Computed values

Calculations on HfRhCuSn (F-43m) with SevenNet-0 (machine-learned potential) yield a V/N of 17.1 Å^3/atom.
Calculations on CoGa2 (No. 123) (biaxially strained by -2% in the (110) plane) with rev-vdW-DF2 yield a V/N of 14.5 Å^3/atom.
Experimentally, unstrained LiTaO3 (R3c) has a volume of 10.56 Å³/atom (diffraction). Calculations on LiNbO3-type LiTaO3 (+3% [0001] uniaxial strain) with PET-OMat-S (machine-learned potential) yield a V/N of 11.0 Å^3/atom.
With r2SCAN+rVV10, we obtain for Y3AlN (Pm-3m) a V/N of 21.5 Å^3/atom.
With r²SCAN, we obtain for BaMgO2 (P4/nmm) a V/N of 15.0 Å^3/atom.
With PET-OMat-S+D3(BJ) (machine-learned potential), we obtain for WMoS4 (Cm) a V/N of 17.6 Å^3/atom.
Calculations on Ru2Ni4Al3Ge3 (No. 139) with PBEsol yield a V/N of 12.4 Å^3/atom.
As measured, unstrained TaCo3 (Pm-3m) has a volume of 12.36 Å³/atom (diffraction). With HSE06, we obtain for L12 TaCo3 (Pm-3m) (+0.8% biaxial strain in the (111) plane) a V/N of 11.7 Å^3/atom.
With HISS, we obtain for CsLiGeF6 (No. 149) (biaxially strained by +3% in the (0001) plane) a V/N of 17.6 Å^3/atom.
Calculations on B2Si3GeP2 (No. 5) with r²SCAN yield a V/N of 15.6 Å^3/atom.
As measured, unstrained PbO2 (P42/mnm) has a volume of 13.87 Å³/atom (diffraction). With PBEsol, we obtain for PbO2 (No. 87) (-3% [110] uniaxial strain) a V/N of 17.5 Å^3/atom.
Calculations on BaSrPd2P2 (No. 164) with revTPSS yield a V/N of 22.9 Å^3/atom.
Calculations on W2Ru3Pt3 (No. 187) with HSE06 yield a V/N of 14.3 Å^3/atom.
Calculations on InGaZnO4 (No. 160) with PET-OMat-S (machine-learned potential) yield a V/N of 12.2 Å^3/atom.
Calculations on Sr2SCl2 (No. 164) with r2SCAN+D3(BJ) (remark: doubtful: it relaxed to a cell whose proportions differ from the given one's by over 8%) yield a V/N of 28.3 Å^3/atom.
Calculations on NbWSeTe3 (No. 156) with rVV10 yield a V/N of 26.1 Å^3/atom.
Calculations on Ba2SrNa (No. 216) with r²SCAN yield a V/N of 56.2 Å^3/atom.
With PBEsol, we obtain for In2AlGaAs2Sb2 (No. 6) (biaxially strained by -3% in the (001) plane) a V/N of 27.3 Å^3/atom.
Calculations on NbMoGe4 (No. 12) with HSE06 yield a V/N of 15.4 Å^3/atom.
Calculations on TaNi2Sn (No. 225) with rMS-RPBEl yield a V/N of 14.5 Å^3/atom.
With BLYP, we obtain for PdPtSi (No. 216) a V/N of 16.7 Å^3/atom.
Calculations on Zn2SeTe (No. 156) with PBEsol yield a V/N of 25.1 Å^3/atom.
Experimentally, unstrained NaBr (Fm-3m) has a volume of 26.65 Å³/atom (305 K, diffraction). Calculations on rock-salt NaBr (No. 225) (-1% [110] uniaxial strain) with r²SCAN yield a V/N of 25.9 Å^3/atom.
Calculations on Ti3TaIn2 (No. 123) (at 2.5 GPa) with HSE06 yield a V/N of 18.1 Å^3/atom.
Calculations on SrB2SiO6 (R-3) with HSE06 yield a V/N of 10.2 Å^3/atom.
Calculations on CaMgTl2Br3Cl3 (No. 1) with LDA (remark: doubtful: the cells may differ in a second way, such as a distortion that only some of them made, so their differences needn't come from the stated change) yield a V/N of 26.7 Å^3/atom.
Calculations on CdHfN2 (No. 166) (biaxially strained by -0.8% in the (0001) plane) with r²SCAN yield a V/N of 12.5 Å^3/atom.
Calculations on TiVC (I41md) with r2SCAN-L yield a V/N of 12.0 Å^3/atom.
Calculations on BeSiBi2 (I-42d) with r²SCAN yield a V/N of 27.2 Å^3/atom.
Calculations on Zn3SSeTe (No. 44) with r²SCAN yield a V/N of 23.5 Å^3/atom.
Calculations on SrIn2I4 (C2/m) (at 2 GPa) with PET-OMat-S+D3(BJ) (machine-learned potential) (remark: doubtful: it relaxed to a cell whose proportions differ from the given one's by over 8%) yield a V/N of 36.3 Å^3/atom.
With r²SCAN, we obtain for Cd2ZnSe3 (No. 119) (at 6 GPa) a V/N of 24.5 Å^3/atom.